First-principles data

A Co substitutional on Al (Co_Al) in chalcopyrite AlAgSe2 (I-42d, #122) (doped with 25% cobalt) was studied in HSE06, where its theoretical largest energy gap near the Fermi level equals 1.856 eV, its theoretical energy of the lowest unoccupied state relative to the highest occupied state equals 0.000 eV and its maximum local spin moment equals 2.509 μ_B. Experiment gives undoped AlAgSe2 (I-42d) a band gap of 2.5 eV.
monoclinic In4BiLa3O12 (Pm, #6) was studied in LDA, where its mean atomic volume equals 14 A^3/atom.
An Ag substitutional on Au (Ag_Au) (site 4 of 4) in triclinic Au8Ca3Si3 (P-1, #2) (sublattice concentration 1/16) was studied in PBEsol, where its energy of substitution equals 0.2 eV.
Within HSE12, SrZnBiH (P3m1) is found to have a theoretical minimum direct band gap of 1.333 eV.
Within HSEsol, trigonal CsGeSbBr6 (P312, #149) is found to have a theoretical energy gap of 3.4 eV.
monoclinic Cu4Te2S (P21/m, #11) was studied in SG4, where its DOS within ~0.4 eV of EF equals 0.476 states/eV per atom.
A neutral H interstitial in CdHg5STe5 (Cm) (36-atom cell, from the pure elements) was studied in HSE06 (remark: doubtful: it includes the strain energy of another functional's geometry), where its formation energy equals 0.7 eV.
Within r2SCAN+D3(BJ)-ATM, a Ca substitutional on Nb (Ca_Nb) in layered NbLiO2 (sublattice concentration 1/8) is found to have an energy of substitution of 2.0 eV.
Within r2SCAN, triclinic WCuO4 (remark: not the ground state) is found to have a cell length a of 4.717 angstrom, a length of lattice vector b of 4.872 angstrom and a c-axis length of 5.872 angstrom. Measurements on it find a = 4.709, b = 5.845, c = 4.884 Å (triclinic cuproscheelite, powder x-ray diffraction, on the paper's own axes).
Within WC, orthorhombic Rh2Fe2SrBaP4 (C222, #21) (remark: doubtful: it includes the strain energy of another functional's geometry) is found to have a ΔHf of -0.9 eV/atom.
Within LDA, rhombohedral PdPt3S8 (R-3m, #166) is found to have a reciprocal of the direction-averaged inverse hole effective mass of 1.110 mₑ.
Within HSE06, cubic VAu3Se4 (P-43m, #215) is found to have a ΔHf of -0.3 eV/atom.